Calculated properties

With r2SCAN+rVV10, we obtain for SnSe [#63] a pressure derivative of the band gap of -439 meV/GPa, a calculated slope of Eg versus the natural logarithm of volume of 6.97 eV, a calculated volume deformation potential of the minimum direct band gap of 1.43 eV and a bulk modulus (K) of 15.9 GPa. As measured, SnSe (Pnma) has a bulk modulus of 31 GPa (isothermal).

Calculations on EuSn(PO4)2 [C2/m] with r2SCAN yield an orbital-resolved DOS at EF for Eu 5d (eV⁻¹ per Eu atom) of 0.00, an orbital-resolved DOS at EF for Eu 4f (eV⁻¹ per Eu atom) of 1.16, an orbital-resolved DOS at EF for Sn 5s (eV⁻¹ per Sn atom) of 0.004, an orbital-resolved DOS at EF for Sn 5p (eV⁻¹ per Sn atom) of 0.00, an orbital-resolved DOS at EF for P 3p (eV⁻¹ per P atom) of 0.001 and an orbital-resolved DOS at EF for O 2p (eV⁻¹ per O atom) of 0.001.